Task: estimate the PET-MAD-S 1.6 (machine-learned potential) result for ordered Hf0.25Zr0.75N (No. 47) (remark: without LO-TO splitting).
Answer: ω_max(Γ) 501 cm⁻¹

Task: estimate the DFT (r2SCAN) result for NiPdScMg (No. 216) (remark: without LO-TO splitting).
Answer: ω_max(Γ) 289 cm⁻¹

Task: estimate the SevenNet-l3i5 (machine-learned potential) result for PbN3Cl (No. 11) (remark: doubtful: it relaxed to a cell whose proportions differ from the given one's by over 8%; without LO-TO splitting).
Answer: ω_max(Γ) 2158 cm⁻¹

Q: What does DFT (PBEsol) give for Zn2LaBaSb2 (No. 164) (remark: without LO-TO splitting)?
A: The ω_max(Γ) is 198 cm⁻¹.

Q: What does PET-OMat-S (machine-learned potential) give for IrRh3 (No. 221) (+3% uniaxial strain along [001], other dimensions held) (remark: without LO-TO splitting)?
A: The ω_max(Γ) is 200 cm⁻¹.

Task: estimate the PET-OMat-S (machine-learned potential) result for Rh2In2Sn (P-3m1) (remark: without LO-TO splitting).
Answer: ω_max(Γ) 185 cm⁻¹

Task: estimate the DFT (PBEsol) result for MgH2 (Pnma) (remark: without LO-TO splitting).
Answer: ω_max(Γ) 1240 cm⁻¹

Task: estimate the DFT (r2SCAN) result for Ti4PAsBiSb (P2/m) (+1.5% biaxial strain in the (001) plane) (remark: without LO-TO splitting).
Answer: ω_max(Γ) 426 cm⁻¹

Q: What does DFT (r2SCAN) give for ZnSbP (I212121) (remark: without LO-TO splitting)?
A: The ω_max(Γ) is 349 cm⁻¹.

Q: What does hybrid DFT (HSE06) give for Ag3CuIn2 (Pm) (remark: without LO-TO splitting)?
A: The ω_max(Γ) is 165 cm⁻¹.

Task: estimate the optB88-vdW result for GeS2 (No. 152) (-1.5% biaxial strain in the (0001) plane) (remark: without LO-TO splitting).
Answer: ω_max(Γ) 375 cm⁻¹

Task: estimate the DFT (r2SCAN) result for Hg2Cd4STe5 (No. 156) (+2% biaxial strain in the (0001) plane) (remark: without LO-TO splitting).
Answer: ω_max(Γ) 262 cm⁻¹

Q: What does DFT (LDA) give for B2 GaCo (at 9 GPa) (remark: without LO-TO splitting)?
A: The ω_max(Γ) is 271 cm⁻¹.

Task: estimate the rVV10 result for beta-V2O5 (remark: without LO-TO splitting).
Answer: ω_max(Γ) 1045 cm⁻¹
Measurements on it find a highest zone-centre phonon of 1017 cm⁻¹ (powder, Raman spectroscopy).

Q: What does WC give for Ca2MgNBi (P4/mmm) (remark: without LO-TO splitting)?
A: The ω_max(Γ) is 410 cm⁻¹.

Q: What does hybrid DFT (HSE06) give for MoNb3 (No. 71) (remark: without LO-TO splitting)?
A: The ω_max(Γ) is 242 cm⁻¹.